EuNi5 (P6/mmm): theory against experiment

Density. Experiment gives 8.96 g/cm³ (CaCu5 type, X-ray density from lattice constants). Calculations give 9.02 g/cm³ with r2SCAN meta-GGA, 9.246 g/cm³ with DFT (PBEsol) and 8.76 g/cm³ with DFT (PBE).

Lattice constant a. Experiment gives 4.911 Å (CaCu5 type) and 4.905 Å (diffraction). Calculations give 4.874 Å with DFT (PBEsol).

Volume. Experiment gives 13.71 Å³/atom (diffraction). Calculations give 13.97 Å³/atom with PET-OMat-S (machine-learned potential), 13.67 Å³/atom with r2SCAN meta-GGA, 14.07 Å³/atom with DFT (PBE) and 13.33 Å³/atom with DFT (PBEsol).

Lattice constant c. In the lab it is 3.965 Å (CaCu5 type) and 3.948 Å (diffraction). Calculations give 3.889 Å with DFT (PBEsol).